{"compound": "MoReS2Se2", "space_group": "P-6m2", "method": "DFT (PBE)", "remark": "doubtful: it includes the strain energy of another functional's geometry", "ΔEf [eV per atom]": -0.45}
{"compound": "LuSBr", "space_group": "Pmmn", "method": "rev-vdW-DF2", "ΔEf [eV per atom]": -2.21}
{"compound": "Sb2OTe2", "system": "freestanding sheet, biaxial in-plane strain ε = +1.5%", "method": "DFT (PBE)", "E_vac − E_VBM [eV]": 4.69}
{"compound": "SrCaV2O6", "space_group": "P4/mmm", "method": "DFT (PBEsol)", "remark": "doubtful", "total magnetic moment per atom [μB per atom]": 0.07}
{"compound": "D022 TaAl3", "system": "+1% strain applied along the [110] axis", "method": "rev-vdW-DF2", "average DOS within approximately ±0.2 eV of the Fermi level [states/eV per atom]": 0.154, "mean carrier speed at the Fermi energy [10⁵ m/s]": 3.422}
{"compound": "α-MnS", "space_group": "Fm-3m", "method": "SevenNet-l3i5 (machine-learned potential)", "remark": "not the ground state", "volume [A^3/atom]": 16.8, "measured": "volume 17.82 Å³/atom (diffraction)"}
{"compound": "ScFe2Al2O7", "space_group": "C2/c", "method": "PBE+U", "cell parameter a [Å]": 12.86, "b lattice parameter [Å]": 9.011, "c-axis lattice parameter [Å]": 5.537, "β (conventional cell) [deg]": 104.2}
{"compound": "MoAl2", "space_group": "I4/mmm", "method": "DFT (PBEsol)", "remark": "doubtful: the cell is unstable against strain in DFT", "C11 [GPa]": 117.5, "C12 [GPa]": 209.8, "C13 [GPa]": 114.8, "C33 [GPa]": 215.6, "C44 [GPa]": 82.81}
{"compound": "wurtzite BN", "system": "+3% strain along [11-20], no Poisson relaxation", "method": "DFT (PBEsol)", "lowest optical phonon frequency at Γ (imaginary shown as negative) [cm^-1]": 464.0, "average electronic part of the relative permittivity": 4.672, "measured": "unstrained BN (zincblende, F-43m): electronic permittivity 4.46 (300 K)"}
{"compound": "SnGeSiS6", "space_group": "Cc", "method": "DFT-LDA", "conduction-band effective mass [mₑ]": 0.45}
{"compound": "ordered HgS0.5Se0.5", "space_group": "R3m", "method": "DFT (PBE)", "remark": "doubtful", "c-axis lattice parameter [Å]": 21.29}
{"compound": "ordered MoS0.5Se1.5", "system": "freestanding sheet, biaxial in-plane strain ε = +1.5%", "method": "HSE06@PBE", "theoretical bandgap energy [eV]": 2.01}
{"compound": "BiSbSe3", "space_group": "R3m", "method": "DFT (PBE)", "theoretical bandgap energy [eV]": 0.00}
{"compound": "Y2BiSbO7", "space_group": "Imma", "system": "shear strain of +1.8% between the [001] and [010] directions", "method": "DFT (PBE)", "remark": "doubtful", "harmonic average of the effective mass of holes over crystal directions [mₑ]": 1.856}
{"compound": "PbFe2SnO6", "space_group": "Fm-3m", "method": "r2SCAN meta-GGA", "average DOS within approximately ±0.2 eV of the Fermi level [states/eV per atom]": 0.294, "spin polarization near the Fermi level [%]": 17.68, "largest single-site spin moment (m_max) [μB]": 3.301}
{"compound": "B1 LiCl", "method": "PBE+D4", "volume [A^3/atom]": 16.6, "measured": "volume 17.00 Å³/atom (diffraction)"}
{"compound": "ScGaAl4N6", "space_group": "P3m1", "method": "DFT (PBE)", "volume [A^3/atom]": 11.5}
{"compound": "B2 CoFe", "space_group": "Pm-3m", "method": "SevenNet-l3i5 (machine-learned potential)", "volume [A^3/atom]": 11.5, "measured": "volume 11.66 Å³/atom (diffraction)"}
{"compound": "LaBiFe2O6", "space_group": "P4/mmm", "method": "DFT (PBEsol)", "volume [A^3/atom]": 11.0}
{"compound": "In3Sn", "space_group": "Cmmm", "system": "+1.5% (010) biaxial strain, out-of-plane dimension fixed", "method": "DFT-LDA", "remark": "without LO-TO splitting", "highest Γ-point phonon frequency [cm^-1]": 110}
{"compound": "BePbSTe", "space_group": "R3m", "method": "PET-OMAD-S (machine-learned potential)", "lowest optical phonon frequency at Γ (imaginary shown as negative) [cm^-1]": 18.34}
{"compound": "HfSnSSe3", "space_group": "P3m1", "method": "PBE+D3(BJ)", "density [g/cm³]": 6.493, "average nearest-neighbor distance [Å]": 2.653, "cell parameter a [Å]": 3.732, "c-axis lattice parameter [Å]": 12.00, "average Sn-site bond length (6 nearest neighbors) [Å]": 2.651}
{"compound": "Na2CO3", "space_group": "C2/m", "system": "+2% uniaxial strain along [001]", "method": "PBE+D3", "theoretical minimum direct energy gap [eV]": 4.077}
{"compound": "ordered In0.25Ga0.75As", "space_group": "Amm2", "method": "DFT (PBE)", "lowest optical phonon frequency at Γ (imaginary shown as negative) [cm^-1]": 46.12}